DFT results

L12 CrPt₃ in Pm3̄m, #221; optB88-vdW (remark: doubtful); mean Fermi velocity 2.841 10⁵ m/s
Ba₂LaNbS₆ in C2/m, #12, under biaxial strain of -0.8% in the (001) plane; DFT-PBE; lattice constant a 12.33 Å; lattice constant b 7.165 Å; lattice constant c 7.442 Å; density 4.258 g/cm³; mean distance to the nearest neighbour 2.643 Å; shortest distance from S to its first shell of neighbours 2.457 Å
Zr₂MoRu₃Si₃ in Amm2, #38; PET-OMat-S (machine-learned potential); bulk modulus 200 GPa
SnMoSe4 in P2/m; vdW-DF; calculated band gap 0.00 eV
YLuAl₂O₆ in P2₁/c, #14; SevenNet-l3i5 (machine-learned potential); formation energy -3.13 eV/atom
InAl₃P₄ in P3m1, #156; DFT-PBEsol; hole mass (harmonic mean over directions) 0.355 m_e
Rb₄GaVF₁₂ in P3̄m1, #164, +1.5% strain applied along the [0001] axis; DFT-PBEsol (remark: doubtful); hole mass (harmonic mean over directions) 6.285 m_e
PbHg₄S₅ in Imm2, #44, under biaxial strain of +1% in the (100) plane; PBE+D3; mean electron effective mass 0.55 m_e
Sn₃CdO₄ in P4mm, #99, at the lattice parameters of Sn₃ZnO₄; PBE+D3(BJ); mean distance to the nearest neighbour 2.216 Å; mean distance from the Cd site to its 4 nearest neighbours 2.289 Å
4H-SiC in P63mc, at 2 GPa; DFT-r2SCAN; volume 10.2 Å³/atom; vs observed: SiC (R3m) at ambient pressure: volume 10.33 Å³/atom (diffraction)
Fe₂PtNi in Pmm2, #25, under biaxial strain of -0.5% in the (010) plane; CHGNet 0.3.0 (machine-learned potential); energy relative to the unstrained cell 0.234 meV/atom; mean in-plane stress, positive in tension -0.568 GPa
orthorhombic MgSiN2 in Pna21; DFT-PBE; hole mass (harmonic mean over directions) 1.436 m_e
Ti₄C₃ in R3̄m, #166; RPBE; calculated band gap 0.00 eV
RbKCu₂O₄ in Amm2, #38, under biaxial strain of -1.6% in the (001) plane; DFT-PBEsol; energy relative to the unstrained cell 3.191 meV/atom; mean in-plane stress, positive in tension -1.602 GPa
TiRu₂Al in P4/mmm, #123; DFT-PBEsol (remark: doubtful: it includes the strain energy of another functional's geometry); formation energy -0.72 eV/atom
corundum-type Rh₂O₃; DFT-PBEsol (remark: without LO-TO splitting); highest zone-center phonon frequency 627 cm-1
ZnGeO₂ in P4/nmm, #129; vdW-DF-cx; calculated smallest direct gap 1.716 eV
ZrTiO₄ in I4̄m2, #119, +3% [001] uniaxial strain, lateral dimensions fixed; CHGNet 0.3.0 (machine-learned potential); lowest optical phonon at the zone centre (negative if imaginary) -229.3 cm⁻¹
CuNiSi₂O₆ in C2/c, #15; PBE+U; lattice constant a 9.923 Å; lattice constant b 8.968 Å; lattice constant c 5.353 Å; β of the conventional cell 111.5 °
SbBN2 in R3m; DFT-r2SCAN; density of states within about 0.2 eV of the Fermi level 0.218 states/eV per atom; mean Fermi velocity 5.144 10⁵ m/s
Cr₂Se₃ in R3̄, #148; DFT-PBEsol; net magnetic moment 0.00 μB/atom
In₂GaAlO₆ in P6̄m2, #187; GW (G0W0 from PBE); calculated band gap 3.07 eV
wurtzite ZnSe in P63mc; DFT-PBE; density 5.065 g/cm³; mean distance to the nearest neighbour 2.485 Å; lattice constant a 4.052 Å; lattice constant c 6.655 Å; mean distance from the Se site to its 4 nearest neighbours 2.486 Å; vs observed: density 5.28 g/cm³ (wurtzite), a = 3.996, c = 6.53 Å (hexagonal)
LaOBiS₂ in P4/nmm, #129, +0.75% strain applied along the [110] axis; PBE+D3(BJ); volume 22.6 Å³/atom